At the DFT (PBE) level, monoclinic Al4AsSb3 [No. 8] ((010) plane strained biaxially by +0.75%) shows a mean electron mass of 0.09 electron masses.

According to DFT (PBE), trigonal GeSi5 [No. 156] (at 3 gigapascals) has a volume of 20.2 Å³ per atom.

At the PET-OMat-S (machine-learned potential) level, cubic FePtPd2 [No. 225] (at 2 gigapascals) shows a volume of 14.8 Å³ per atom.

Measurements on unstrained ZnSe (F-43m) find an electron mass of 0.14 m_e (298 K). At the LDA (VWN) level, zinc monoselenide ((001) plane strained biaxially by +2.4%) shows a mean electron mass of 0.08 electron masses.

According to GFN1-xTB (tight binding), orthorhombic Mo3ReS8 [No. 25] (+1% uniaxial strain parallel to [100]) has a density of states within about 0.4 eV of the Fermi level of 0.232 states/eV per atom.

According to PET-MAD-S 1.6 (machine-learned potential), orthorhombic W3MoO12 [No. 25] ((001)-plane biaxial strain: +1.6%, cell clamped out of plane) (remark: without LO-TO splitting) has a top optical phonon of 943 cm⁻¹.

According to DFT (PBEsol), fluorite-type PtAl2 [Fm-3m] has a density of states within about 0.2 eV of the Fermi level of 0.388 states/eV per atom and a mean Fermi velocity of 10.03 10⁵ m/s.

At the SCAN level, rhombohedral BiRuFe2O6 [No. 146] (remark: doubtful: it includes the strain energy of another functional's geometry) shows an energy of formation of -1.33 eV per atom.

At the DFT (r2SCAN) level, orthorhombic NaLi3H4 [No. 47] (remark: doubtful) shows a lattice constant b of 4.247 Å and a lattice constant c of 6.008 Å.

At the RPBE level, Hf2V3N5 [R-3m] shows a density of states within about 0.2 eV of the Fermi level of 0.662 states/eV per atom.

At the DFT (LDA) level, tetragonal Ca2TiSnO6 [No. 123] shows a calculated smallest direct gap of 3.148 eV.

According to DFT (r2SCAN), monoclinic Pt3CoGeSi3 [No. 6] has a density of states within about 0.2 eV of the Fermi level of 0.272 states/eV per atom.

At the DFT (PBEsol) level, Ga3AsP2O12 [C2] (+1.6% biaxial strain in the (100) plane, other dimensions held) (remark: without LO-TO splitting) shows a top optical phonon of 1155 cm⁻¹.

According to DFT (PBEsol), monoclinic HfSi3O8 [No. 12] (in the GeSi3O8 lattice) has a hole mass (harmonic mean over directions) of 1.445 m_e.

According to PW91, trigonal zinc germanium dinitride [No. 156] has an energy relative to the Pna21 order of 194.9 meV/atom.

According to MACE-MPA-0 (machine-learned potential), Cd3S2Se [P3m1] (+2% uniaxial strain along [0001]) has a volume of 27.8 Å³ per atom.

According to LAK, rhombohedral HgRuP2 [No. 160] (at 1.5 gigapascals) has a volume of 21.5 Å³ per atom.

According to DFT (LDA), wurtzite SiGe [P63mc] has an elastic constant C33 of 205.3 GPa, an elastic constant C44 of 49.00 GPa, a Poisson's ratio (Hill average) of 0.209, a Vickers hardness (empirical estimate) of 9.367 GPa, a longitudinal speed of sound in a polycrystal of 6.443 km/s and a transverse speed of sound in a polycrystal of 3.906 km/s.

According to optB88-vdW, monoclinic Ni4GeSi3 [No. 6] (+1.12% [001]/[100] shear strain) has a density of states within about 0.2 eV of the Fermi level of 0.307 states/eV per atom, an energy relative to the unstrained cell of 0.592 meV/atom and a shear stress of 1.326 GPa.

Measurements on YN (Fm-3m) find a volume of 14.50 Å³/atom (diffraction). According to DFT (LDA), rock-salt yttrium(III) nitride [No. 225] has a volume of 14.1 Å³ per atom.

At the DFT (PBEsol) level, tetragonal RhCuAl2 [No. 123] (in the NiCuAl2 lattice) shows a calculated band gap of 0.00 eV.

At the DFT (r2SCAN) level, V2Cl [C222] shows a density of states within about 0.2 eV of the Fermi level of 0.891 states/eV per atom and a mean Fermi velocity of 2.552 10⁵ m/s.

According to PET-OMat-S (machine-learned potential), hexagonal Na2MgSn [No. 194] ((0001) plane strained biaxially by +1.5%) has a lowest optical phonon at the zone centre (negative if imaginary) of 46.23 cm⁻¹.

At the DFT (PBEsol) level, cubic ThFe2 [No. 227] (in the ThOs2 lattice) shows a mean distance to the nearest neighbour of 2.856 Å and a mean distance from the Fe site to its 6 nearest neighbours of 2.700 Å.

At the PET-OMat-S (machine-learned potential) level, KLaSn2O6 [P4/mmm] (+1% biaxial strain in the (110) plane) shows an energy relative to the unstrained cell of 2.363 meV/atom and a mean in-plane stress, positive in tension of 2.688 GPa.

According to PET-OMat-S+D3(BJ) (machine-learned potential), trigonal Ga8TeSe7 [No. 156] has a bulk modulus of 30 GPa.

According to DFT (r2SCAN), tetragonal Sr5Fe2WO10 [No. 139] has a net moment of 0.00 μB per atom.

According to MS2, CdSnO2 [P4mm] has a calculated smallest direct gap of 1.092 eV.

According to PBE+U, monoclinic KAlVO4 [No. 8] has a lattice constant a of 10.92 Å, a lattice constant b of 8.786 Å, a lattice constant c of 5.548 Å and a β of the conventional cell of 117.8 °.

According to DFT (r2SCAN), a sheet of ZrSeTe has an electron affinity of 4.86 eV.

At the DFT (LDA) level, TaTi3Si3Ge [Pm] shows a density of states within about 0.2 eV of the Fermi level of 0.600 states/eV per atom.

At the DFT (PBEsol) level, SrMn2As2 [P-3m1] (-2% biaxial strain in the (0001) plane) (remark: not the ground state) shows a calculated band gap of 0.00 eV.